Computed values

Compound	Space group	System	Method	Remark	Result	measured
AlGaInAs3	Imm2	-	PET-OMAD-S+D3(BJ) (machine-learned potential)	-	bulk modulus B0 66 GPa	-
TlAuMg4	I422	-	SCAN	-	calculated band-gap energy 0.00 eV	-
CuGePSe	R3m	at the lattice parameters of CuGePS	r2SCAN meta-GGA	-	near-Fermi-level density of states (DOS, window half-width ≈ 0.2 eV) 0.116 states/eV per atom	-
Al4TiY	F-43m	-	r²SCAN+D3(BJ)	-	formation energy -0.44 eV/atom	-
TiZnO3	P-1	+2% biaxial strain parallel to (001)	r2SCAN meta-GGA	-	calculated band-gap energy 3.64 eV	unstrained TiZnO3 (R-3): band gap = 3.06 eV
ordered Hg0.25Mg0.75Se	P-43m	-	PET-OMat-S (machine-learned potential)	-	bulk modulus B0 43 GPa	-
ordered SrMg0.5Zn0.5	P4/mmm	-	DFT-LDA	-	near-Fermi-level density of states (DOS, window half-width ≈ 0.2 eV) 0.767 states/eV per atom; mean magnitude of the group velocity on the Fermi surface 4.197 10⁵ m/s	-
TaNb3Se2	P4mm	-	BEEF-vdW	-	atomic volume 19.8 Å^3/atom	-
NbSi4C5	P3m1	-	PET-OMat-S (machine-learned potential)	-	lowest q = 0 optical phonon frequency ν_opt (minus sign if imaginary) 85.99 cm⁻¹	-
BSi2P	I-42d	-	TASK	-	electron effective mass m* 0.28 m₀	-
AlN	-	strained +1.5% in shear between [0001] and [1-100]	DFT (PBEsol)	without LO-TO splitting	highest-frequency Γ mode without LO–TO splitting 715 cm⁻¹	AlN (F-43m): highest zone-centre phonon = 646 cm⁻¹ (film, infrared spectroscopic ellipsometry)
NbAg5	P4/mmm	-	MACE-MPA-0 (machine-learned potential)	-	formation energy 0.09 eV/atom	-
ZnBeS2	P-4m2	-	DFT-LDA	-	electron effective mass m* 0.38 m₀	-
RbCsPtF6	P312	-	DFT (PBEsol)	-	formation energy -2.11 eV/atom	-
NbTlO3	P4mm	-	HSE06 hybrid DFT	-	calculated Eg (direct) 3.614 eV	-
B2 RuAl	Pm-3m	+4.5% shear strain between [001] and [110]	PET-MAD-S 1.6 (machine-learned potential)	-	strain energy Es 10.64 meV/atom; shear stress 5.701 GPa	-
PbSn2Si	R3m	-	MS1	-	formation energy 0.23 eV/atom	-
ordered CdS0.6Te0.4	I-4m2	-	r2SCAN meta-GGA	-	lowest q = 0 optical phonon frequency ν_opt (minus sign if imaginary) 28.14 cm⁻¹; κl,avg (300 K) 3.618 W/m·K; in-plane (⊥ c) lattice thermal conductivity at 300 K 4.123 W/m·K; average κL at 300 K (isotopically pure) 3.679 W/m·K	-
Rh2Pt	P-3m1	-	PBEsol+DMFT	-	maximum PM-phase persistent d-shell moment 0.177 μ_B; largest instantaneous d-electron local moment 1.316 μ_B; ratio of the quasiparticle effective mass to the band mass 1.190	-
ScZn2LiSe4	I-42m	under 1.5 GPa	PBEsol0	without LO-TO splitting	highest-frequency Γ mode without LO–TO splitting 388 cm⁻¹	-
Mg4IrPtSi2	P-6m2	-	r2SCAN meta-GGA	-	calculated band-gap energy 0.00 eV	-
AlAuO2	P6_3/mmc	at the lattice parameters of AuRhO2	DFT (PBEsol)	-	calculated band-gap energy 0.66 eV	-
Hg3Zn3SeTe5	P3m1	-	DFT (PBEsol)	-	polycrystalline shear modulus in the Voigt-Reuss-Hill approximation 16.76 GPa; Hill-averaged Young's modulus 44.78 GPa; elastic stiffness c11 65.76 GPa; elastic stiffness c12 35.87 GPa; elastic stiffness c13 29.91 GPa; elastic stiffness c33 88.81 GPa	-
TaTiVO6	P4_2nm	-	AM05	doubtful: it includes the strain energy of another functional's geometry	formation energy -2.81 eV/atom	-